Calculated properties

formula; space group; theory; remark; magnetic moment per atom [μB/atom]; lab value
tetragonal InS; I4/mmm; r²SCAN+rVV10; -; 0.0; -
monoclinic AcBi3S6; P21/m; r²SCAN; -; 0.0; -
triclinic Hg8Cd7MoTe8S8; P1; r²SCAN+rVV10; -; 0.1; -
cubic Fe3Sn; Pm-3m; r²SCAN; -; 2.0; Fe3Sn (P63/mmc): net moment 1.7 μB/atom (at 2 K, by SQUID magnetometry, on a single crystal)
hexagonal SmTaB4; P6/mmm; r²SCAN+rVV10; 4f moments left out; 0.0; -
tetragonal BaSiP2; I-42d; r²SCAN+rVV10; -; 0.0; -
tetragonal Pt2CuSn; I4/mmm; r²SCAN; -; 0.0; -
hexagonal TaCoIr; P63/mmc; r²SCAN; -; 0.0; -
tetragonal HfNbN; P4/nmm; r²SCAN; -; 0.0; -
orthorhombic Y6AgS4; Cmcm; r²SCAN; -; 0.0; -
trigonal NaNb6Te8; P-3; r²SCAN+rVV10; -; 0.0; -
trigonal CaIr2O6; P-31m; HSE06; the magnetic order is undecided; 0.0; -
La3Zn3Si2; Cmcm; r²SCAN; -; 0.0; -
orthorhombic Y3AsS2; Immm; r²SCAN; -; 0.0; -
LiPdAu2O4; C2/m; r²SCAN; -; 0.0; -
trigonal CaPdTeO6; P-31c; r²SCANh; -; 0.0; -